Simulation summary

- CaSO4 [F-43m], (110) surface, 9.0 Å film: DFT (PBEsol) ionization potential 6.66 eV
- GaAl2As3 (gallium aluminum arsenide), (100)-oriented film, slab thickness ca. 8 Å, Miller indices {110} in the underlying cubic lattice, Sb substitution at the outermost As positions: r2SCAN meta-GGA ionization potential 4.87 eV
- InTe (indium telluride) [I4/mcm], (101) surface plane, d_slab = 10.8 Å: HSEsol (remark: doubtful: the gap is so narrow that the bands may be crossed or inverted) computed minimum direct energy gap 0.752 eV [observed: bulk InTe (tetragonal TlSe-type, I4/mcm): band gap = 0.4 eV (77 K, scanning tunnelling spectroscopy)]
- (11-20) delafossite PdCoO2 surface, d_slab = 7.2 Å: MACE-MPA-0 (machine-learned potential) surface energy σ 0.91 J/m^2
- Rb2Se3 (rubidium selenide) [Cmc21]: DFT (PBEsol) formation energy -0.80 eV atom⁻¹
- (110) beta-HgS surface [F-43m], d_slab = 8.4 Å: WC (remark: doubtful: it includes the strain energy of another functional's geometry) surface energy σ 0.34 J/m^2
- BaMgSi (barium magnesium silicide) [P4/nmm], (100) surface plane, d_slab = 11.5 Å: r2SCAN+rVV10 (remark: doubtful: it includes the strain energy of another functional's geometry) surface energy σ 0.96 J/m^2
- WTe2MoO12 [P4/mmm]: MACE-MPA-0 (machine-learned potential) G_VRH 110.7 GPa, polycrystalline Young's modulus (Hill) 273.5 GPa, single-crystal elastic constant C11 478.4 GPa, single-crystal elastic constant C12 33.20 GPa, single-crystal elastic constant C13 16.90 GPa, single-crystal elastic constant C33 463.2 GPa
- Na3As-type Rb3As [P63/mmc], (0001) surface, 16.3 Å film: PET-OMat-S (machine-learned potential) surface energy σ 0.15 J/m^2
- α-RbAlF4 [P4/mbm]: DFT (PBEsol) computed minimum direct energy gap 6.798 eV
- Ge2C3 [R3m], sheet, 2 layers: r2SCAN meta-GGA DOS within ~0.2 eV of EF 0.120 states/eV per atom
- Al6Ga2Te3Se5 [Pm]: MACE-MPA-0+D3(BJ) (machine-learned potential) formation energy -0.51 eV atom⁻¹